{"formula": "Fe3Co4Al intermetallic", "sg": "P4/mmm, tetragonal", "xc": "r²SCAN", "crystallographic density Dx [g/cm3]": 7.81, "energy relative to competing phases [meV per atom]": -2, "cohesive energy per atom [eV atom⁻¹]": 4.87, "density of states at the Fermi energy [per eV per atom]": 0.18}
{"formula": "cesium barium iron arsenide CsBaFe4As4", "sg": "Cmmm, orthorhombic", "xc": "r²SCAN", "crystallographic density Dx [g/cm3]": 5.84, "energy relative to competing phases [meV per atom]": 37, "cohesive energy per atom [eV atom⁻¹]": 3.79, "density of states at the Fermi energy [per eV per atom]": 0.36}
{"formula": "tantalum aluminum germanide TaAlGe", "sg": "Fdd2, orthorhombic", "case": "(010) slab", "xc": "r²SCAN", "WF [eV]": 3.9}
{"formula": "Pb7Bi4Se13", "sg": "C2/m", "xc": "r²SCAN+rVV10", "average volume per atom [Å^3/atom]": 29, "lab value": "volume 28.43 Å³/atom (100 K, diffraction)"}